At the AM05+U+SOC level, Y4AsSe3 in #221 shows a near-Fermi-level density of states (DOS, window half-width ≈ 0.4 eV) of 0.434 states/eV per atom.
At the PBEsol level, CoFe2Ge in #216 shows a bulk modulus B0 of 226 GPa.
At the HSEsol level, a (010)-oriented Pb4SrSe5 surface in #71 (9.2 Å film) shows a calculated energy gap of 1.57 eV.
At the r2SCAN level, a neutral platinum-on-gallium antisite defect (next to 1 Ga and 3 Pt) in Ga3PtY3 in #2 (28-atom cell, from the pure elements) shows a formation energy E_f of -0.30 eV.
According to HISS, Mo substituting for W in TaV2W2Si10 in I4/mmm (12.5% Mo) has a near-Fermi-level density of states (DOS, window half-width ≈ 0.4 eV) of 0.210 states/eV per atom.
According to HSE06, Zr2Hf4S3 in #2 has a calculated energy gap of 0.00 eV.
Experiment gives ZnLa2BaO5 (I4/mcm) an optical gap of 4.7 eV (roughly, from a Tauc plot for an indirect gap, at an unstated temperature, by diffuse reflectance, on a powder). According to PBEsol, a gallium substitutional on zinc in ZnLa2BaO5 in #140 (1 in 4) has a calculated max. energy gap near EF of 3.041 eV and a calculated occupied-unoccupied gap of 0.000 eV.
According to optB88-vdW, a (10-10)-oriented ZnSc3N surface in #167 (5.3 Å film) (remark: doubtful: it includes the strain energy of another functional's geometry) has a γ_surf of 2.00 J/m².
At the HSE06 level, a neutral vacancy on the nitrogen sublattice in HfZnN2 in #122 (32-atom cell, from the pure elements) (remark: doubtful: it includes the strain energy of another functional's geometry) shows a formation energy E_f of 3.69 eV.
According to r2SCAN+D3(BJ), a sheet of Sn3S4Se2 in C2/m (2 layers) has an ionization potential of 6.46 eV.
According to LDA, a two-dimensional crystal of CdBr2 in #166 (2 layers) has a direction-averaged hole mass mh (harmonic mean) of 0.784 mₑ.
At the r2SCAN level, UCs2I5Br in #107 (remark: doubtful: the gap is so narrow that the bands may be inverted) shows an effective mass of electrons of 2.68 mₑ.